Simulation summary

Cd5Zn2SSe6 (space group #160) (ε_biax = +4.5% in the (10-10) plane) was studied in Stillinger-Weber (force field), where its volume per atom equals 27.3 Å³ per atom.
As measured, unstrained CuGaS2 (I-42d) has a volume of 18.75 Å³/atom (diffraction). Within GGA-PBEsol, copper gallium sulfide (CuGaS2) (space group #156) (ε_biax = -1% in the (0001) plane) is found to have a volume per atom of 18.2 Å³ per atom.
palladium niobium sulfide (Pd3Nb2S8) (space group #55) was studied in r²SCAN, where its volume per atom equals 20.8 Å³ per atom.
TiNbRu2 (space group P4/mmm) (-1% biaxial strain in the (001) plane) was studied in MACE-MPA-0 (machine-learned potential), where its volume per atom equals 15.2 Å³ per atom.
Measurements on unstrained Sb2SeTe2 (R-3m) find a volume of 30.32 Å³/atom (302 K, diffraction). Sb2SeTe2 (space group #160) (ε_biax = +1.6% in the (0001) plane) was studied in PET-OMat-S+D3(BJ) (machine-learned potential), where its volume per atom equals 30.1 Å³ per atom.
Within GGA-PBE, cobalt platinum silicide (Co3PtSi4) (space group #146) is found to have a volume per atom of 11.8 Å³ per atom.
Experiment gives TiS (P63/mmc) a volume of 15.18 Å³/atom (diffraction). Within PET-OMat-S (machine-learned potential), NiAs-type TiS is found to have a volume per atom of 14.8 Å³ per atom.
Within LDA, Ge2ScGaS5 (space group #156) (under 2 GPa pressure) is found to have a volume per atom of 18.1 Å³ per atom.
Within MACE-MPA-0 (machine-learned potential), copper thallium telluride (Cu2TlTe2) (space group #139) (under 2 GPa pressure) is found to have a volume per atom of 24.0 Å³ per atom.
Within RPBE, intermetallic PdCuSn2 (space group #58) is found to have a volume per atom of 20.5 Å³ per atom.
Ag2Ni3SbO8 (space group #166) was studied in CHGNet 0.3.0 (machine-learned potential), where its volume per atom equals 12.2 Å³ per atom.
Experimentally, LaNi2P2 (I4/mmm) has a volume of 15.47 Å³/atom (diffraction). Within GGA-PBE, lanthanum nickel phosphide (LaNi2P2) (space group #139) is found to have a volume per atom of 15.5 Å³ per atom.
Experimentally, InAs (F-43m) has a volume of 27.79 Å³/atom (diffraction). Within GFN1-xTB (tight binding), wurtzite InAs (space group #186) is found to have a volume per atom of 28.1 Å³ per atom.
Within PET-OMat-S+D3(BJ) (machine-learned potential), yttrium aluminum nitride (YAl7N8) (space group #65) is found to have a volume per atom of 9.0 Å³ per atom.
In the lab, Rh5B4 (P63/mmc) at ambient pressure shows a volume of 10.72 Å³/atom (diffraction). Rh5B4 (space group P63/mmc) (at 15 GPa) was studied in PET-OMat-S (machine-learned potential), where its volume per atom equals 10.4 Å³ per atom.
intermetallic LaBi2 (space group #65) was studied in PBE+D3(BJ), where its volume per atom equals 31.6 Å³ per atom.
C5Si7 (space group #156) (under 6 GPa pressure) was studied in PET-OMAD-S (machine-learned potential), where its volume per atom equals 11.2 Å³ per atom.
Within MACE-MPA-0 (machine-learned potential), Ir4SiGe (space group P-6m2) is found to have a volume per atom of 14.2 Å³ per atom.
Ti2N2O (space group #36) was studied in GGA-PBEsol, where its volume per atom equals 16.2 Å³ per atom.
Experimentally, MgS (Fm-3m) has a volume of 17.61 Å³/atom (diffraction). Within PBEsol+D3(BJ)-ATM, rock-salt MgS (space group Fm-3m) is found to have a volume per atom of 16.9 Å³ per atom.
iron rhodium nitride (Fe3RhN) (space group #221) (ε_biax = +0.8% in the (111) plane) was studied in MACE-MPA-0 (machine-learned potential), where its volume per atom equals 11.6 Å³ per atom.
When CoSe2 (Pa-3) is measured, the volume is 16.76 Å³/atom (diffraction). Within GGA-PBE, marcasite-type CoSe2 is found to have a volume per atom of 17.3 Å³ per atom.
CsRbSnF6 (space group P3m1) (+2% biaxial strain in the (10-10) plane) was studied in PET-MAD-S 1.6 (machine-learned potential), where its volume per atom equals 18.5 Å³ per atom.
TeSe (space group #154) was studied in PBE+D3(BJ), where its volume per atom equals 27.9 Å³ per atom.
Within GGA-PBE, zinc-blende Sn0.5Ge0.5 is found to have a volume per atom of 30.3 Å³ per atom.
Measurements on unstrained LaIrSi3 (I4mm) find a volume of 17.99 Å³/atom (diffraction). LaIrSi3 (space group I4mm) (-3% biaxial strain in the (001) plane) was studied in LDA, where its volume per atom equals 16.9 Å³ per atom.
barium zirconium titanium oxide (Ba3ZrTi2O9) (space group #35) (ε_biax = -0.8% in the (100) plane) was studied in rigid-ion Morse (force field) (remark: doubtful), where its volume per atom equals 13.3 Å³ per atom.
Within LDA, intermetallic AgCuAl3 (space group #8) (ε_[100] = +1.6%, uniaxial) is found to have a volume per atom of 14.8 Å³ per atom.
platinum palladium nickel silicide (PtPd2NiSi4) (space group #6) (ε_biax = +2% in the (001) plane) was studied in MACE-MPA-0 (machine-learned potential), where its volume per atom equals 14.5 Å³ per atom.
When TiFe2 (P63/mmc) is measured, the volume is 13.00 Å³/atom (diffraction). hexagonal Laves phase TiFe2 was studied in GGA-PBEsol, where its volume per atom equals 11.8 Å³ per atom.
Si7Ge3Sn4 (space group R3m) (at 4.5 GPa) was studied in GFN1-xTB (tight binding), where its volume per atom equals 23.9 Å³ per atom.
yttrium scandium indium nitride (Y2Sc5InN8) (space group #21) was studied in SCAN, where its volume per atom equals 12.4 Å³ per atom.